crystal & symmetry & case & functional & remark & result & experiment \\
\hline
Ga3AlSbAs3 & Pmm2 & - & GW (G0W0 from HSE06) & - & calculated band-gap energy 1.40 eV & - \\
rhombohedral CaMnSi$_{2}$O$_{6}$ & R$\bar{3}$, #148 & - & DD-RSH-CAM & - & calculated band-gap energy 5.95 eV & - \\
trigonal Sn$_{4}$Si$_{3}$C & P3m1, #156 & (0001) plane strained biaxially by +1.5% & GFN1-xTB (tight binding) & - & V/N 23.7 Å3/atom & - \\
tetragonal AgAlSiS$_{4}$ & I$\bar{4}$, #82 & (001) plane strained biaxially by +0.5% & LDA & - & V/N 20.6 Å3/atom & - \\
orthorhombic NaVTe$_{3}$ & C222$_{1}$, #20 & - & HSE06 & doubtful: it relaxed to a cell whose proportions differ from the given one's by over 8% & minimum optical phonon frequency ω$_{min}$ at the Γ point (imaginary modes negative) -25.45 1/cm & - \\
trigonal AgCu$_{3}$Ga$_{2}$ & P3m1, #156 & constrained to the AgCu$_{3}$Al$_{2}$ lattice & GGA-PBEsol & - & phonon-induced electrical resistivity parallel to the basal plane at room temperature 7.008 μΩ-cm; c-axis ρ$_{e}$-ph at room temperature 8.058 μΩ-cm; λ$_{ep}$ 0.420; electron MFP at room temperature 11.84 nm & - \\
tetragonal Ba$_{2}$IrO$_{4}$ & I4/mmm, #139 & (110) plane strained biaxially by +1%, remaining dimensions unchanged & HSE12+SOC & - & calculated band-gap energy 0.00 eV & Ba2IrO4 (I4/mmm): band gap = 0.11 eV (film, 295 K, optical absorption edge) \\
SnSi4C2Ge3 & Imm2 & - & HISS & - & DOS within ~0.2 eV of E$_{F}$ 0.086 states/eV per atom & - \\